Task: estimate the r2SCAN+U result for lutetium tungsten oxide (LuWO4) [P2/c].
Answer: highest magnetic moment on any atom 0.40 Bohr magnetons, magnetisation μ_0M 0.00 T and E(lowest non-FM order) − E(FM) -2 meV per magnetic atom

Q: What does r²SCAN give for yttrium uranium sulfide (YUS2) [R-3m]?
A: The highest magnetic moment on any atom is 2.43 Bohr magnetons, the magnetisation μ_0M is 0.40 T, the unsigned degree of spin polarisation at E_F is 24 % and the E(lowest non-FM order) − E(FM) is 7 meV per magnetic atom.

Task: estimate the r²SCAN result for intermetallic Nb2V2CoNi [Amm2].
Answer: highest magnetic moment on any atom 1.06 Bohr magnetons, magnetisation μ_0M 0.00 T and unsigned degree of spin polarisation at E_F 0.00 %

Q: What does r²SCAN give for CoPt4 [I4/mmm]?
A: The highest magnetic moment on any atom is 2.27 Bohr magnetons, the magnetisation μ_0M is 0.54 T, the unsigned degree of spin polarisation at E_F is 38 % and the E(lowest non-FM order) − E(FM) is 7 meV per magnetic atom.

Task: estimate the r²SCAN result for cesium copper cobalt fluoride (CsCuCoF6) [C2/c].
Answer: highest magnetic moment on any atom 2.96 Bohr magnetons, magnetisation μ_0M 0.00 T and E(lowest non-FM order) − E(FM) -56 meV per magnetic atom

Task: estimate the r²SCAN result for FeCo2Al8 [Immm].
Answer: highest magnetic moment on any atom 1.73 Bohr magnetons, magnetisation μ_0M 0.00 T, unsigned degree of spin polarisation at E_F 0.00 % and E(lowest non-FM order) − E(FM) -69 meV per magnetic atom

Task: estimate the r2SCAN+rVV10 result for intermetallic MnSn4 [I4/mmm].
Answer: highest magnetic moment on any atom 3.68 Bohr magnetons, magnetisation μ_0M 0.32 T, unsigned degree of spin polarisation at E_F 18 % and E(lowest non-FM order) − E(FM) 29 meV per magnetic atom

Task: estimate the r²SCAN result for bismuth copper oxide (Bi5Cu2O12) [C2/m].
Answer: highest magnetic moment on any atom 1.00 Bohr magnetons, magnetisation μ_0M 0.23 T, unsigned degree of spin polarisation at E_F 86 % and E(lowest non-FM order) − E(FM) 11 meV per magnetic atom

Q: What does r2SCAN+U give for Bi3FeO6 [Cmc21]?
A: The highest magnetic moment on any atom is 3.71 Bohr magnetons, the magnetisation μ_0M is 0.00 T and the E(lowest non-FM order) − E(FM) is -3 meV per magnetic atom.

Q: What does r²SCAN give for Sc4MgNi [F-43m] (remark: the magnetic order is undecided)?
A: The highest magnetic moment on any atom is 0.21 Bohr magnetons, the magnetisation μ_0M is 0.13 T and the unsigned degree of spin polarisation at E_F is 6 %.

Q: What does r2SCAN+U give for CoSn2O5 [Cmcm]?
A: The highest magnetic moment on any atom is 2.56 Bohr magnetons, the magnetisation μ_0M is 0.00 T and the E(lowest non-FM order) − E(FM) is -11.2 meV per magnetic atom.

Task: estimate the r²SCAN result for Fe3Pt2 [I4/mmm].
Answer: highest magnetic moment on any atom 3.32 Bohr magnetons, magnetisation μ_0M 1.74 T, unsigned degree of spin polarisation at E_F 53 % and E(lowest non-FM order) − E(FM) 43 meV per magnetic atom

Task: estimate the r²SCAN result for cuspidine-type Gd4Ga2O9 (remark: the magnetic order is undecided).
Answer: highest magnetic moment on any atom 6.86 Bohr magnetons, magnetisation μ_0M 0.00 T and E(lowest non-FM order) − E(FM) -3 meV per magnetic atom

Q: What does r²SCAN give for intermetallic FePt2Be [P4/mmm]?
A: The highest magnetic moment on any atom is 3.33 Bohr magnetons, the magnetisation μ_0M is 0.83 T, the unsigned degree of spin polarisation at E_F is 32 % and the E(lowest non-FM order) − E(FM) is 20 meV per magnetic atom.

Q: What does r²SCAN give for Ca2Co2Cl [P63/mmc] (remark: the magnetic order is undecided)?
A: The highest magnetic moment on any atom is 1.58 Bohr magnetons, the magnetisation μ_0M is 0.00 T, the unsigned degree of spin polarisation at E_F is 0.00 % and the E(lowest non-FM order) − E(FM) is 0.0 meV per magnetic atom.

Q: What does r²SCAN give for iron copper germanide (Fe2CuGe2) [Pmma]?
A: The highest magnetic moment on any atom is 2.37 Bohr magnetons, the magnetisation μ_0M is 0.00 T, the unsigned degree of spin polarisation at E_F is 0.00 % and the E(lowest non-FM order) − E(FM) is -34 meV per magnetic atom.

Task: estimate the r2SCAN+U result for iron niobium oxide (FeNbO4) [C2/m].
Answer: highest magnetic moment on any atom 3.93 Bohr magnetons, magnetisation μ_0M 0.00 T and E(lowest non-FM order) − E(FM) -86 meV per magnetic atom

Q: What does r²SCAN give for CaScSb [I4/mmm] (remark: the magnetic order is undecided)?
A: The highest magnetic moment on any atom is 0.50 Bohr magnetons, the magnetisation μ_0M is 0.11 T, the unsigned degree of spin polarisation at E_F is 51 % and the E(lowest non-FM order) − E(FM) is 1 meV per magnetic atom.

Q: What does HSE give for barium iron oxide (BaFe2O4) [Cmc2_1]?
A: The highest magnetic moment on any atom is 3.70 Bohr magnetons, the magnetisation μ_0M is 0.00 T and the E(lowest non-FM order) − E(FM) is -307 meV per magnetic atom.
Measurements on it find an ordered moment of 3.74 μB (gamma, stuffed tridymite, orthorhombic Cmc2_1, for Fe, 300 K, neutron powder diffraction).

Task: estimate the r²SCAN result for intermetallic Mn2Ga3 [P4/m].
Answer: highest magnetic moment on any atom 3.43 Bohr magnetons, magnetisation μ_0M 0.00 T, unsigned degree of spin polarisation at E_F 0.00 % and E(lowest non-FM order) − E(FM) -84 meV per magnetic atom

Q: What does GGA-PBEsol give for Li3V2Sb4 [P63/mmc] (remark: the magnetic order is undecided)?
A: The highest magnetic moment on any atom is 0.62 Bohr magnetons, the magnetisation μ_0M is 0.05 T, the unsigned degree of spin polarisation at E_F is 5 % and the E(lowest non-FM order) − E(FM) is 1 meV per magnetic atom.

Task: estimate the r2SCAN+U result for Nb2MoO6 [P2/c] (remark: the magnetic order is undecided).
Answer: highest magnetic moment on any atom 1.80 Bohr magnetons, magnetisation μ_0M 0.00 T and E(lowest non-FM order) − E(FM) -0.8 meV per magnetic atom

Q: What does r²SCAN give for intermetallic CaMgFe4 [F-43m]?
A: The highest magnetic moment on any atom is 2.77 Bohr magnetons, the magnetisation μ_0M is 1.21 T, the unsigned degree of spin polarisation at E_F is 67 % and the E(lowest non-FM order) − E(FM) is 23 meV per magnetic atom.

Q: What does r²SCAN give for FeCoB [Ima2]?
A: The highest magnetic moment on any atom is 2.51 Bohr magnetons, the magnetisation μ_0M is 1.63 T, the unsigned degree of spin polarisation at E_F is 60 % and the E(lowest non-FM order) − E(FM) is 141 meV per magnetic atom.